DFT results

| compound | symmetry | case | experiment | method | remark | result |
|---|---|---|---|---|---|---|
| Mg3FeB8 | Cmmm, No. 65 | - | - | DFT (PBE) | - | volume 8.9 Å³ per atom |
| TlAsGe2N4 | I-4, No. 82 | at 4 GPa | - | r2SCAN meta-GGA | - | density of states within about 0.2 eV of the Fermi level 0.682 states/eV per atom |
| Cd5S2Se2Te | I-4m2, No. 119 | -4.5% uniaxial strain along [001], other dimensions held | - | Stillinger-Weber (force field) | without LO-TO splitting | highest zone-center phonon 389 cm⁻¹ |
| TaNbP2 | P3m1, No. 156 | - | - | DFT (PBEsol) | - | density 7.433 g/cm³; mean distance to the nearest neighbour 2.401 Å; lattice constant a 3.348 Å; lattice constant c 7.730 Å; mean distance from the P site to its 4 nearest neighbours 2.419 Å |
| BiSbTe3 | - | ultrathin sheet, -0.75% biaxial strain in its plane | - | HSE06@PBE | - | ionization energy 5.17 eV |
| La3Ti2N3O4 | I-4m2 | -1.5% biaxial strain in the (001) plane | - | DFT (PBE) | - | hole mass (harmonic mean over directions) 0.645 m_e; energy relative to the unstrained cell 5.547 meV/atom; mean in-plane stress, positive in tension -4.565 GPa |
| SrPbTi2O6 | P4mm, No. 99 | - | - | DFT (PBE) | - | volume 12.9 Å³ per atom |
| YIn3Si2 | P6/mmm | - | - | DFT (PBE) | - | theoretical band gap 0.00 eV |
| Mg3NAs | Pnma, No. 62 | - | - | DFT (PBEsol) | - | hole mass (harmonic mean over directions) 0.215 m_e |
| FeSbO4 | F222 | +1.6% biaxial strain in the (100) plane | unstrained FeSbO4 (rutile, P42/mnm): density = 6 g/cm³ (powder) | r2SCAN meta-GGA | - | lattice constant a 5.496 Å; lattice constant b 5.497 Å; lattice constant c 10.04 Å; density 5.289 g/cm³; mean distance to the nearest neighbour 1.980 Å; shortest distance from Sb to its first shell of neighbours 1.963 Å |
| NiPSe3 | R3 | +1.5% biaxial strain in the (0001) plane | - | TASK | - | magnetic moment 0.00 μB per atom |
| Sb4S3Te3 | - | sheet, +1% biaxial strain in its plane | - | DFT (PBE) | doubtful | electron affinity 5.11 eV |
| Na2H8AsPO10 | Pm, No. 6 | at 3 GPa | - | r2SCAN meta-GGA | - | longest distance from O to its first shell of neighbours 1.799 Å; change in volume -6.745 % |
| InGaN2 | Pmn21, No. 31 | -2% uniaxial strain along [010] | - | DFT (PBE) | - | volume 13.7 Å³ per atom |
| RuCo | R-3m, No. 166 | - | - | PW91 | not the ground state | magnetic moment 0.46 μB per atom |
| GaFeO3 | R32 | -1.2% biaxial strain in the (11-20) plane | unstrained GaFeO3 (orthorhombic Pc2_1n, Pna21): saturation moment per atom = 0.09 μB (ceramic, 5 K, vibrating sample magnetometry) | optB88-vdW | not the ground state | magnetic moment 1.00 μB per atom |
| HfS2 | - | ultrathin sheet | - | r2SCAN meta-GGA | - | ionization energy 6.75 eV |
| BaSrHfZrO6 | Pmmm, No. 47 | - | - | r2SCAN meta-GGA | - | volume 14.4 Å³ per atom |
| Nb6PtAl | Pm-3, No. 200 | - | - | DFT (PBE) | - | density of states within about 0.2 eV of the Fermi level 1.371 states/eV per atom |
| CaSe2 | I4/mmm, No. 139 | +3% uniaxial strain along [001], other dimensions held | - | PBE+D3(BJ) | without LO-TO splitting | highest zone-center phonon 249 cm⁻¹ |
| TiO2(B) | C2/m, No. 12 | - | a = 12.179, b = 3.741, c = 6.525 Å (powder, diffraction, on the paper's own axes), density = 3.73 g/cm³ (TiO2(B), monoclinic) | DFT (PBE) | - | lattice constant a 12.28 Å; lattice constant b 3.759 Å; lattice constant c 6.625 Å; density 3.629 g/cm³; mean distance to the nearest neighbour 1.863 Å; β of the conventional cell 107.0 ° |
| CdHgSeTe | Pmm2, No. 25 | +3.6% shear strain between [001] and [010] | - | Stillinger-Weber (force field) | - | energy relative to the unstrained cell 3.002 meV/atom; shear stress 0.816 GPa |
| Mg10LiPb | P-62m, No. 189 | - | - | PET-OMat-S (machine-learned potential) | - | formation energy -0.02 eV per atom |
| Li2BiNbO6 | R-3 | - | - | r2SCAN meta-GGA | - | electron effective mass 0.63 electron masses |